DFT results

compound	symmetry	case	theory	remark	result	lab value
indium nitride	-	(10-10) surface slab, thickness ≈ 12 Å, Sc substituted for the outermost In	DFT-PBEsol	-	calculated lowest direct band-gap energy E_dir 0.709 eV	-
In2Ga2AlP2As3	Cm	-	r2SCAN+D3(BJ)	doubtful: it includes the strain energy of another functional's geometry	excess enthalpy over a mechanical mixture of Cm In4AlP2As3 and Cm Ga4AlP2As3 11.75 meV per atom	-
crednerite CuMnO2	-	Cd on the Mn site, substitution level 1/9	DFT (LDA)	not the ground state	DOS near E_F (about ±0.4 eV) 0.372 states/eV per atom; spin polarization ratio near the Fermi energy 29.92 %; total spin magnetic moment of the cell 30.73 Bohr magnetons; maximum local spin moment 3.635 Bohr magnetons	-
monoclinic Fe2CoNi3(100) surface	C2	4.1 Å thin film	PET-OMat-S (machine-learned potential)	-	surface energy σ 2.0 J/m2	-
rhombohedral GaAlO3	R32	neutral Al vacancy defect, 40-atom simulation cell, with respect to the elemental phases	DFT-PBEsol	-	formation enthalpy 12.2 eV	-
rock-salt MgS	Fm-3m	(001) surface, 10.4 Å film	AM05	-	ionization potential (IP) 5.4 eV	-
FeCoNi	P2/m	(001) surface, 12.3 Å film	DFT-PBE	-	DOS near E_F (about ±0.2 eV) 0.876 states/eV per atom; spin polarization ratio near the Fermi energy -64.34 %; maximum local spin moment 2.776 Bohr magnetons	-
cubic rubidium auride(110) surface	Pm-3m	8.9 Å thin film	RPBE	doubtful: it includes the strain energy of another functional's geometry	surface energy σ 0.1 J/m2	-
hexagonal diamond (carbon)	-	(10-10) surface, 4.4-Å-thick slab passivated with hydrogen	DFT-PBE	-	calculated energy band gap 2.6 eV	bulk C (phase not stated): band gap 5.5 eV (indirect)
CoPtNi	-	(001) surface slab, t_film ≈ 13 Å, surface ∥ parent {0001}_hex	WC	-	net magnetic moment μ 1.0 μ_B/atom	-
β-stannous fluoride(001) surface	P212121	12.4 Å thin film	DFT-PBEsol	-	mean distance to the closest neighbouring atom 2.074 Å; extent of the slab's atomic coordinates along the surface normal 11.76 Å; minimum interatomic distance 2.069 Å	-
AlP	R-3m	(0001) surface, 6.6 Å film	DFT-PBE	-	surface energy σ 0.6 J/m2	-
cubic Rb2AgInBr6	Fm-3m	-	DFT-PBE	doubtful: it includes the strain energy of another functional's geometry	formation energy from the elements -1.2 eV atom⁻¹	-
orthorhombic Mg6SiSnGe(100) surface	Imm2	4.6 Å thin film	DFT-HSE06	-	ionization potential (IP) 4.0 eV	-
Cd3HgTe4	P-43m	-	MACE-MPA-0 (machine-learned potential)	-	average volume per atom 37 Å^3/atom	-
GeSi3	P2/m	(100) surface, 12.8 Å film, hydrogen-capped	HSE06@PBE	-	electron affinity 3.5 eV	-
trigonal GaAl2As3	P3m1	neutral Ga on the Al site (site 3 of 4), supercell of 36 atoms	DFT-PBE	-	calculated max. energy gap near E_F 0.891 eV; calculated electronic gap between occupied and empty levels 0.891 eV	-
Ca4Cl5F3	P-43m	-	DFT-PBEsol	-	m_e* 0.61 m0	-
monoclinic Hf2TaTiSi8	Pm	-	DFT-PBEsol	-	DOS near E_F (about ±0.4 eV) 0.343 states/eV per atom; excess enthalpy over a mechanical mixture of P21/m HfTiSi4 and P21/m HfTaSi4 -3.814 meV per atom	-
rhombohedral TlGaTeS	R3m	-	PBE+D3(BJ)	-	DOS(E_F) 0.233 states/eV per atom	-
rutile vanadium dioxide(100) surface	P42/mnm	11.3 Å thin film	DFT-PBE	-	net magnetic moment μ 0.3 μ_B/atom	-
ZnTe	I-4m2	under -1% of biaxial strain in the (001) plane	DFT-PBE	-	a 4.326 Å; unit-cell edge length c 6.245 Å	-
triclinic MgZnBr3Cl	P-1	-	PBE+D3(BJ)	-	theoretical density 4.055 g/cc; mean distance to the closest neighbouring atom 2.575 Å; a 6.549 Å; cell parameter along the b axis 7.443 Å; unit-cell edge length c 7.444 Å; average distance d_avg from Cl to the 3 nearest atoms 2.528 Å	-
Ti3MoSe4Te4	P3m1	Bi substituting for Te (site 1 of 4), 25% Bi	DFT (LDA)	-	DOS near E_F (about ±0.4 eV) 0.597 states/eV per atom	-
trigonal Ta2TeSe2S	P3m1	-	DFT-r2SCAN	-	DOS near E_F (about ±0.4 eV) 0.506 states/eV per atom	-
tetragonal Ba2YCu3O8	P4/mmm	neutral O vacancy defect (site 3 of 3), 28-atom simulation cell, with respect to the elemental phases	DFT-r2SCAN	-	formation enthalpy -0.1 eV	-
orthorhombic MoFe2B4(001) surface	Immm	18.7 Å thin film	DFT-PBEsol	-	work function 4.7 eV	-
hexagonal molybdenum phosphide(11-20) surface	-	6.5 Å thin film	DFT-PBEsol	doubtful: it includes the strain energy of another functional's geometry	surface energy σ 2.6 J/m2	-
monoclinic BiSb3Se3Te3	Cm	nanosheet, 1 ML	r2SCAN+D3(BJ)	-	electron affinity 4.5 eV	-
Na4MgTe2BrCl	I4mm	-	PET-MAD-S 1.6 (machine-learned potential)	doubtful: the cell and its end members may not have kept one structure	excess enthalpy over a mechanical mixture of I4/mmm Na4MgTe2Cl2 and I4/mmm Na4MgTe2Br2 -1.361 meV per atom	-
trigonal Ga2NAs(11-20) surface	P3m1	3.6 Å thin film	PW91	-	ionization potential (IP) 5.2 eV	-
hexagonal hafnium monosilicide	P63/mmc	-	PET-OMAD-S (machine-learned potential)	-	average volume per atom 19 Å^3/atom	HfSi (Pnma): volume 16.97 Å³/atom (diffraction)